At the PBEsol level, a thin (0001)-oriented layer of In (about 8 Å thick, with Al for the outermost In) shows a mean distance to the nearest neighbour of 3.044 Å, a height between the outermost atoms of 4.746 Å and a distance from a replaced site to the nearest atom of the rest of the film of 3.044 Å.
According to PBEsol, SrYCoO4 [I4mm] has a volume of 11.6 Å³/atom.
According to PBE, a 2D form of In₄Ga₄Se₅S₃ (remark: doubtful) has an electron affinity of 4.42 eV.
At the PBE+D3(BJ) level, the (0001) surface of hcp Zn [P6₃/mmc, #194] (14.8 Å film) shows a work function of 4.11 eV. Measurements on it find a work function of 4.26 eV ((0001) face, photoelectric).
At the SevenNet-0 (machine-learned potential) level, the (1 1 1) surface of fluorite-type CoSi₂ (12.4 Å film) shows a surface energy of 0.86 J/m2.
At the revPBE+D3(BJ) level, ordered Al₀.₅In₀.₅Sb [P-4m2, #115] (remark: doubtful: it includes the strain energy of another functional's geometry) shows an energy of mixing from AlSb and InSb in the F-43m structure of 9.549 meV/atom.
At the WC level, a neutral Ge-on-W antisite in WTiSiGe [Pmm2] (32-atom cell) shows a density of states within about 0.4 eV of the Fermi level of 0.474 states/eV per atom.
According to r²SCAN+D4, a neutral chlorine vacancy (V_Cl) in BiTeCl [P6₃mc, #186] (under +1.6% of biaxial strain in the (0001) plane (on the ordered crystal's own axes), 24-atom cell) (remark: doubtful: the moment doesn't fit the electron count, so bands are partly filled on this k-mesh) has a net spin moment of the cell of 0.778 μB and a largest spin moment on one atom of 0.200 μB.
At the PBEsol level, PdNi2 [P-3m1] shows a formation energy of 0.08 eV/atom.
At the LDA level, a neutral chromium vacancy (V_Cr) in AuCrO₂ [C2/m, #12] (32-atom cell) shows a net spin moment of the cell of 2.024 μB and a largest spin moment on one atom of 2.177 μB.
According to PBEsol, the (1 0 0) surface of SnSi₂Ge₃ [I-4m2, #119] (8.2 Å film, hydrogen-capped) has an ionization energy of 4.39 eV.
At the PBE level, the (1 0 0) surface of MoGeSi [I4mm, #107] (6.5 Å film) shows a calculated band gap of 0.00 eV.
According to PBEsol+D3(BJ), the (010) surface of NaNO2 [Imm2] (13.5 Å film) has an electron affinity of 4.37 eV.
At the rev-vdW-DF2 level, a (001) film of Sr2PdO3 (about 13 Å thick, with Ca for the outermost Sr) shows an ionization energy of 3.89 eV.
At the r²SCAN level, Pt₅Pd₂NiSi₈ [Pm, #6] shows a formation energy of -0.63 eV/atom.
At the r²SCAN level, a neutral Sb vacancy (site 3 of 3) in a sheet of BiSb3Se4Te2 (20-atom cell) shows a calculated widest gap near the Fermi level of 0.698 eV and a calculated gap between filled and empty levels of 0.000 eV.
According to r²SCAN+D3(BJ), the (110) surface of chalcopyrite CuGaSe2 [I-42d] (10.0 Å film) has an electron affinity of 3.88 eV. In the lab, CuGaSe2 (I-42d) shows an electron affinity of 4 eV.
At the vdW-DF-cx level, Ba₃Mg₂ZnB₃O₉F₃ [R3, #146] (remark: doubtful: it includes the strain energy of another functional's geometry) shows an energy of mixing from BaZnBO3F and BaMgBO3F in the P-6 structure of -1.266 meV/atom.
According to MACE-MPA-0+D3(BJ) (machine-learned potential), HfSiO₄ [Pmn2₁, #31] has a shear modulus (Hill average) of 127.1 GPa, a Young's modulus (Hill average) of 323.4 GPa, a Poisson's ratio (Hill average) of 0.273, a longitudinal speed of sound in a polycrystal of 7.392 km/s, a transverse speed of sound in a polycrystal of 4.132 km/s and an elastic Debye temperature of 634.3 K. Measurements on HfSiO4 (I41/amd) find a Young's modulus of 297 GPa (powder, nanoindentation).
At the PBEsol level, the (1 1 0) surface of Ni₂CuZn [Fm-3m, #225] (6.0 Å film) shows a work function of 4.96 eV.
At the LAK level, ZnCl2 [Pna21] shows a mean electron effective mass of 0.44 m_e.
According to PBEsol, the (0 1 0) surface of ordered TaAs₀.₅P₀.₅ [Imm2, #44] (10.2 Å film) has a calculated band gap of 0.00 eV.
According to r²SCAN, a neutral In vacancy (next to 4 P) in In6P5As [C222] (24-atom cell) (remark: doubtful: the moment doesn't fit the electron count, so bands are partly filled on this k-mesh) has a net spin moment of the cell of 1.101 μB and a largest spin moment on one atom of 0.229 μB.
According to PBE0@PBE, a 2D form of InBr [Cmcm, #63] (2 layers) has an ionization energy of 5.05 eV.